DFT results

GW (G₀W₀@HSE06) gives Föppl-structure lithium peroxide (start: HSE06) a theoretical band gap of 6.79 eV. As measured, it has an optical gap of 3.0 eV (powder, 295 K, UV/Vis diffuse reflectance).
phonons alone in PBEsol, at 300 K predicts that YAgSb2 (P4/nmm) has an electron mean free path λ (300 K) of 11.1 nm.